DFT results

r2SCAN meta-GGA predicts that CrMnCs₂O₄ (space group I4̄) has a maximum magnetic moment on an individual atom of 3.82 μ_B and a magnetisation μ0M of 0.23 T.
r2SCAN+U+rVV10 predicts that MoTl₃Cl₅ (space group Pc) has a maximum magnetic moment on an individual atom of 2.75 μ_B, a magnetisation μ0M of 0.00 T and an energy of the lowest non-ferromagnetic order relative to the ferromagnetic state of -24 meV per magnetic atom.
r2SCAN+U+rVV10 predicts that SrMnO₄B (space group Pnma) has a maximum magnetic moment on an individual atom of 3.31 μ_B, a magnetisation μ0M of 0.00 T and an energy of the lowest non-ferromagnetic order relative to the ferromagnetic state of -1.2 meV per magnetic atom.
r2SCAN+U gives NiCsO₃ (space group P6₃/mmc) a maximum magnetic moment on an individual atom of 0.29 μ_B, a magnetisation μ0M of 0.14 T, a magnitude of the spin polarisation P at the Fermi energy of 100 % and an energy of the lowest non-ferromagnetic order relative to the ferromagnetic state of 6 meV per magnetic atom.
r2SCAN meta-GGA predicts that Fe₂CaSiO₆ (space group C2) has a maximum magnetic moment on an individual atom of 3.87 μ_B, a magnetisation μ0M of 0.00 T and an energy of the lowest non-ferromagnetic order relative to the ferromagnetic state of -240 meV per magnetic atom.
r2SCAN meta-GGA predicts that nickel tetrafluoride (space group Cmce) (remark: the magnetic order is undecided) has a maximum magnetic moment on an individual atom of 0.58 μ_B, a magnetisation μ0M of 0.00 T, a magnitude of the spin polarisation P at the Fermi energy of 0.0 % and an energy of the lowest non-ferromagnetic order relative to the ferromagnetic state of 0.0 meV per magnetic atom.
DFT (PBE) predicts that tetragonal MnRh₂Sb has a maximum magnetic moment on an individual atom of 3.70 μ_B, a magnetisation μ0M of 0.80 T, a magnitude of the spin polarisation P at the Fermi energy of 0.0 % and an energy of the lowest non-ferromagnetic order relative to the ferromagnetic state of 13 meV per magnetic atom.
r2SCAN meta-GGA predicts that PtAgF₆ (space group C2/c) has a maximum magnetic moment on an individual atom of 0.46 μ_B, a magnetisation μ0M of 0.00 T and an energy of the lowest non-ferromagnetic order relative to the ferromagnetic state of -3.7 meV per magnetic atom.
r2SCAN meta-GGA gives Mn3As (space group Cmcm) a maximum magnetic moment on an individual atom of 3.60 μ_B, a magnetisation μ0M of 0.00 T, a magnitude of the spin polarisation P at the Fermi energy of 0.0 % and an energy of the lowest non-ferromagnetic order relative to the ferromagnetic state of -93 meV per magnetic atom.
DFT (PBE) predicts that Sr3Cr2H2O5 (space group I4/mmm) has a maximum magnetic moment on an individual atom of 2.11 μ_B, a magnetisation μ0M of 0.00 T and an energy of the lowest non-ferromagnetic order relative to the ferromagnetic state of -158 meV per magnetic atom.
r2SCAN+rVV10 predicts that MnGeN2 (space group Pna21) has a maximum magnetic moment on an individual atom of 3.84 μ_B, a magnetisation μ0M of 0.00 T and an energy of the lowest non-ferromagnetic order relative to the ferromagnetic state of -236 meV per magnetic atom. Experimentally, MnGeN2 (Pna21) has an ordered moment of 3.5 μB (for Mn, 298 K).
r2SCAN+U predicts that Co₂Cs₃O₅ (space group C2) has a maximum magnetic moment on an individual atom of 2.86 μ_B, a magnetisation μ0M of 0.00 T and an energy of the lowest non-ferromagnetic order relative to the ferromagnetic state of -210.2 meV per magnetic atom.
DFT (PBE) gives Ga₃MnO₆ (space group P1̄) a maximum magnetic moment on an individual atom of 3.22 μ_B, a magnetisation μ0M of 0.42 T and an energy of the lowest non-ferromagnetic order relative to the ferromagnetic state of 5 meV per magnetic atom.
r2SCAN+U predicts that V₂CrScO₆ (space group P1) has a maximum magnetic moment on an individual atom of 2.41 μ_B, a magnetisation μ0M of 0.00 T and an energy of the lowest non-ferromagnetic order relative to the ferromagnetic state of -15 meV per magnetic atom.
r2SCAN meta-GGA gives U5Ge3C (space group P63/mcm) (remark: the magnetic order is undecided) a maximum magnetic moment on an individual atom of 2.60 μ_B, a magnetisation μ0M of 0.83 T, a magnitude of the spin polarisation P at the Fermi energy of 83 % and an energy of the lowest non-ferromagnetic order relative to the ferromagnetic state of 3 meV per magnetic atom.
r2SCAN meta-GGA predicts that AuCuGd₂Ge₂ (space group Cm) has a maximum magnetic moment on an individual atom of 7.08 μ_B, a magnetisation μ0M of 0.67 T, a magnitude of the spin polarisation P at the Fermi energy of 70 % and an energy of the lowest non-ferromagnetic order relative to the ferromagnetic state of -1.3 meV per magnetic atom.
r2SCAN+U gives CaYMoO4 (space group P4122) a maximum magnetic moment on an individual atom of 1.78 μ_B, a magnetisation μ0M of 0.00 T and an energy of the lowest non-ferromagnetic order relative to the ferromagnetic state of -37 meV per magnetic atom.
r2SCAN meta-GGA predicts that SrNi5 (space group Cmcm) has a maximum magnetic moment on an individual atom of 0.73 μ_B, a magnetisation μ0M of 0.36 T, a magnitude of the spin polarisation P at the Fermi energy of 59 % and an energy of the lowest non-ferromagnetic order relative to the ferromagnetic state of 29 meV per magnetic atom.
r2SCAN+U predicts that Tl₂MnP₂O₁₀H₂ (space group P2₁/c) (remark: the magnetic order is undecided) has a maximum magnetic moment on an individual atom of 4.25 μ_B, a magnetisation μ0M of 0.00 T and an energy of the lowest non-ferromagnetic order relative to the ferromagnetic state of -1 meV per magnetic atom.
r2SCAN+U predicts that manganese dioxide (space group P2/m) has a maximum magnetic moment on an individual atom of 2.71 μ_B, a magnetisation μ0M of 0.76 T and an energy of the lowest non-ferromagnetic order relative to the ferromagnetic state of -12.5 meV per magnetic atom. Experiment gives MnO2 (P42/mnm) an ordered moment of 2.34 μB (for Mn).
r2SCAN meta-GGA predicts that Ba2Ca2Fe4O9 (space group P4/mmm) has a maximum magnetic moment on an individual atom of 3.55 μ_B, a magnetisation μ0M of 0.00 T and an energy of the lowest non-ferromagnetic order relative to the ferromagnetic state of -146 meV per magnetic atom.
r2SCAN meta-GGA gives MnBe₂Rb₂S₄ (space group C2/c) a maximum magnetic moment on an individual atom of 3.94 μ_B, a magnetisation μ0M of 0.00 T and an energy of the lowest non-ferromagnetic order relative to the ferromagnetic state of -313 meV per magnetic atom.
r2SCAN meta-GGA predicts that LaRu2Zn2 (space group P4/nmm) has a maximum magnetic moment on an individual atom of 1.26 μ_B, a magnetisation μ0M of 0.00 T, a magnitude of the spin polarisation P at the Fermi energy of 0.0 % and an energy of the lowest non-ferromagnetic order relative to the ferromagnetic state of 0.0 meV per magnetic atom.
r2SCAN+rVV10 gives Be₂EuLi₃Ge₂ (space group R3̄m) a maximum magnetic moment on an individual atom of 6.77 μ_B, a magnetisation μ0M of 0.64 T, a magnitude of the spin polarisation P at the Fermi energy of 39 % and an energy of the lowest non-ferromagnetic order relative to the ferromagnetic state of 14.7 meV per magnetic atom.